Computed values

LuNi2B2C (I4/mmm), (100) surface, 5.1 Å film
functional: DFT (r2SCAN)
average nearest-neighbor distance: 1.817 angstrom
slab thickness between the outermost nuclei: 3.638 angstrom
shortest interatomic distance d_min: 1.444 angstrom

NaCl-type thorium monoantimonide
functional: DFT (r2SCAN)
E_form: -1.10 eV atom⁻¹

boron nitride (BN), film, in (110) orientation,, thickness ≈ 8 Å
functional: DFT-PBEsol
E_vac − E_CBM: 4.27 eV

Pt3Se5S (R3)
functional: PBE+D3(BJ)
average volume per atom: 19.4 Å^3/atom

WNbS4, neutral S vacancy (next to 2 Nb and 1 W) in a sheet, 36-atom cell, chemical potentials of the pure elements
functional: PET-OMAD-S (machine-learned potential)
formation enthalpy: 2.99 eV

V3WNb2C3 (R3)
functional: DFT (r2SCAN)
average volume per atom: 12.2 Å^3/atom

HfK4CS6 (Imm2), (010) face, film 17.0 angstroms in thickness
functional: DFT-PBEsol
ionization potential (IP): 4.56 eV

Al2GaAs3 (Imm2), (100) face, film 6.1 angstroms in thickness
functional: DFT (LDA)
ionization potential (IP): 5.36 eV

ordered Sn0.25Ge0.75F2 (C2)
functional: DFT-PBE
remark: doubtful: it includes the strain energy of another functional's geometry
excess enthalpy over a mechanical mixture of P41212 SnF2 and P41212 GeF2: -3.113 meV per atom

calcite-type iron(III) borate (R-3c)
functional: r2SCAN+rVV10
remark: not the ground state
DOS within ~0.4 eV of EF: 0.037 states/eV per atom
DOS spin polarization near EF: -18.67 %
maximum spin magnetic moment on a single atom: 4.213 μB
experimental value: ordered moment = 4.7 μB (for Fe, 77 K)

Li (Fm-3m), (001) surface, 12.9 Å film
functional: DFT (LDA)
vacuum work function: 2.66 eV
experimental value: Li (Im-3m): work function = 2.93 eV

Li2H2SeO5 (P2_1)
functional: DFT-PBEsol
cell length a: 5.630 angstrom
lattice constant b: 4.943 angstrom
unit-cell parameter c: 8.449 angstrom
conventional unit-cell parameter β: 106.9 deg
experimental value: a = 5.586, b = 5.009, c = 8.435 Å (single crystal, 100 K, single-crystal X-ray diffraction, on the paper's own axes)

Na6O2BrCl (Fm-3m)
functional: DFT (r2SCAN)
hole eff. mass (directional harmonic avg.): 1.781 mₑ

Cu6BrCl5 (P31m)
functional: PET-OMAD-S (machine-learned potential)
E_form: -0.39 eV atom⁻¹

chalcopyrite CuGaSe2 (I-42d)
functional: hybrid DFT (HSE06)
calculated minimum direct energy gap: 1.351 eV
experimental value: band gap = 1.6 eV

α-GeSe (Pnma), sheet, 4 layers
functional: DFT (LDA)
E_vac − E_CBM: 4.00 eV
experimental value: GeSe (Pnma): electron affinity = 4.27 eV (ionisation energy less the band gap)

ordered MoTe1.5S0.5 (Cm), two-dimensional structure, 1-layer-thick film
functional: DFT (LDA)
remark: doubtful
ionization potential (IP): 5.47 eV

Ni2SrGe2 (I4/mmm), (101) face, film 3.8 angstroms in thickness
functional: r2SCAN+rVV10
vacuum work function: 4.69 eV

Bi2FeAlO6 (R3)
functional: mBJ
maximum spin magnetic moment on a single atom: 4.121 μB

oP10-chromium tetraboride, (010) face, film 5.4 angstroms in thickness
functional: DFT-PBEsol
vacuum work function: 5.86 eV

TiZrN (Pmn2_1)
functional: DFT (LDA)
cell length a: 3.121 angstrom
lattice constant b: 5.121 angstrom
unit-cell parameter c: 5.097 angstrom
density ρ: 6.241 g/cm³
average nearest-neighbor distance: 2.114 angstrom
shortest interatomic distance d_min: 2.062 angstrom

Ta3CN2 (Amm2), (010) face, film 9.2 angstroms in thickness
functional: DFT-PBEsol
vacuum work function: 4.50 eV

In3Ni2 (P-3m1), (0001) face, film 10.6 angstroms in thickness
functional: DFT-PBEsol
vacuum work function: 4.17 eV

AlYScN3 (P3m1)
functional: DFT (LDA)
average volume per atom: 11.0 Å^3/atom